[HSE06@PBE] In2SeS in R3m: calculated Eg^dir = 0.967 eV
[DFT (PBEsol)] InGaSb2 in P3m1, under +4.5% shear between [11-20] and [1-100]: strain energy per atom = 4.593 meV atom⁻¹, τ_shear = 1.024 GPa
[DFT (PBEsol)] Sn2Ge3S5 in C2/m: average of the 6 shortest interatomic distances from the S site = 2.757 angstrom
[EAM (force field)] hcp elemental tantalum in P63/mmc (remark: doubtful: it relaxed to a cell whose proportions differ from the given one's by over 8%): volume per atom = 18 Å^3/atom; vs experiment: Ta (P-421m): volume 18.41 Å³/atom (diffraction)
[r2SCAN meta-GGA] Al2Cu in P-3m1, +1.5% uniaxial strain along [1-100]: volume per atom = 14 Å^3/atom; vs experiment: unstrained Al2Cu (I4/mcm): volume 14.96 Å³/atom (diffraction)
[DFT (PBE)] CuAl3 in R-3m: average vF = 10.20 10⁵ m/s, orientationally averaged unscreened plasma frequency = 9.645 eV, ħω_p,ab = 9.611 eV, unscreened plasma frequency along c = 9.712 eV, product of resistivity and electron mean free path, averaged over directions = 6.669 10⁻¹⁶ Ω m², ρλ figure of merit for basal-plane transport = 6.613 10⁻¹⁶ Ω m²
[r2SCAN meta-GGA] GeSnO4 in F-43m: VRH shear modulus G = 20.97 GPa, VRH Young's modulus = 58.93 GPa, second-order elastic constant C11 = 117.0 GPa, second-order elastic constant C12 = 96.45 GPa, second-order elastic constant C44 = 33.71 GPa
[DFT-LDA] tin(II) oxide in Pmn21, (010) plane strained biaxially by +1%: calculated Eg^dir = 1.913 eV; vs experiment: unstrained SnO (P4/nmm): smallest direct gap 2.27 eV